DFT results

- chalcopyrite-type ZnGeP2: RPBE C33 112 GPa, C44 60.2 GPa, C66 58.8 GPa
- SrMgSnSe4 in Fdd2: GGA-PBE formation energy per atom -1.10 eV per atom
- perovskite SrGeO3: r²SCAN a-axis lattice constant 3.803 Å
- zinc-blende BeS in F-43m: SCAN a-axis lattice constant 4.862 Å [measured: a = 4.86 Å (sphalerite, powder)]
- BaTi4O9 in Pmmn: GGA-PBEsol εs 57.1 [measured: static permittivity = 38 (ceramic, at 4 GHz)]
- Ru2VSi in Fm-3m: r²SCAN cohesion energy 6.13 eV per atom
- α-Sm in R-3m: PBE+D3 longitudinal sound velocity 3.04 km/s, transverse sound velocity 1.78 km/s, characteristic Debye temperature Θ 184 K [measured: longitudinal speed of sound = 2.89 km/s, transverse speed of sound = 1.64 km/s, Debye temperature = 169 K (calorimetric)]
- Yb-211 (BaYb2CuO5): r²SCAN a-axis lattice constant 12.027 Å, lattice constant b 5.596 Å, c lattice constant 7.081 Å [measured: a = 12.065, b = 5.615, c = 7.057 Å (diffraction, on the paper's own axes)]
- AlB2-type HoB2: HSE cell volume per atom 11.8 Å³ per atom [measured: volume = 11.85 Å³/atom (diffraction)]
- Ca4GdO(BO3)3 in Cm: B3LYP isotropic modulus of rigidity 45.8 GPa, aggregate Young's modulus 119 GPa, effective isotropic Poisson ratio 0.302, C11 169 GPa, C12 62.6 GPa, C13 75.2 GPa
- Sc2Co in I4/mcm: vdW-DF2 spin magnetic moment μS on the scandium atom 0.00 μ_B, spin magnetic moment μS on the cobalt atom 0.00 μ_B
- GdAg2 in I4/mmm: HSE06+D3 spin magnetic moment μS on the gadolinium atom 7.12 μ_B
- hexagonal ReB2 in P63/mmc, on the r2SCAN structure: RPA formation energy per atom -0.42 eV per atom
- Be3Mn4Si3O12S in P-43n: BEEF-vdW isotropic modulus of rigidity 45.7 GPa, aggregate Young's modulus 120 GPa, effective isotropic Poisson ratio 0.316, C11 158 GPa, C12 84.1 GPa, C13 84.1 GPa
- yellow-phase CsSnI3 in Pnma: HSE cell volume per atom 46.3 Å³ per atom [measured: volume = 43.59 Å³/atom (300 K, diffraction)]
- LiNO3 in R-3c: revPBE calculated band gap 3.06 eV